Calculations on trigonal Sn2Se3 (space group P-3m1) with DFT-LDA yield a V/N of 25.6 A^3/atom. With r2SCAN+D3(BJ), we obtain for InSiS3 (space group P-31m) (+1% biaxial strain in the (0001) plane) (remark: without LO-TO splitting) a top zone-centre optical mode of 590 1/cm. With r2SCAN meta-GGA, we obtain for monoclinic ordered Sr0.5Ca0.5Hg2 (space group Cm) (remark: doubtful: the reference from which the result counts may be unsound) an enthalpy of mixing ΔH_mix from the Imma end members CaHg2 and SrHg2 of 9.567 meV atom⁻¹. With r2SCAN meta-GGA, we obtain for SrBr2 (space group Pnma) a V/N of 35.2 A^3/atom. As measured, SrBr2 (Pnma) has a volume of 37.65 Å³/atom (diffraction). Calculations on trigonal Zr2PbBa3O9 (space group P-3m1) with GGA-PBEsol yield a compression modulus of 149 GPa. With r2SCAN meta-GGA, we obtain for tetragonal NaCsS (space group P42/mmc) a me* of 0.35 m_e. With PET-OMat-S (machine-learned potential), we obtain for La2Rh (space group P-3m1) a c44 of 5.18 GPa, an isotropic Poisson ratio (VRH) of 0.302, a polycrystalline P-wave velocity of 2.332 km s⁻¹, a shear sound speed (polycrystalline) of 1.242 km s⁻¹ and a Debye characteristic temperature from elastic data of 127.8 K. Calculations on monoclinic AuAgSr2O4 (space group C2/m) (+0.5% equibiaxial strain in (100)) with TASK yield a calculated direct gap Eg,dir of 1.504 eV.